DFT results

* BaPt2Al4Sn intermetallic (space group #99): r2SCAN meta-GGA ΔEf -0.82 eV/atom
* calcium palladium oxide (CaPdO2) (space group #12): r2SCAN+rVV10 cell volume per atom 12.9 A^3/atom
* manganese(II) telluride (space group #62): r2SCAN+rVV10 cell volume per atom 29.8 A^3/atom; vs expt.: MnTe (P63/mmc): volume 25.70 Å³/atom (300 K, diffraction)
* Hg3(AsO4)Br (space group P213): derived from G₀W₀@HSE06 one-shot GW bandgap correction ΔEg on top of HSE06 0.69 eV
* cesium nickel palladium sulfide (CsNi2PdS4) (space group #65): DFT (PBE) net magnetic moment μ 0.12 μB per atom
* Li3Be2O2F3 (space group #164): r2SCAN meta-GGA ΔEf -3.05 eV/atom
* cesium aluminum telluride (CsAlTe2) (space group #122): HSEsol theoretical direct band gap 3.03 eV, theoretical band gap with SOC 2.87 eV, density 4.48 g cm⁻³, E_hull (compound itself excluded from the hull) 56 meV per atom
* AgBiTeBr2 (space group Cmcm): r2SCAN+rVV10 cell volume per atom 29.2 A^3/atom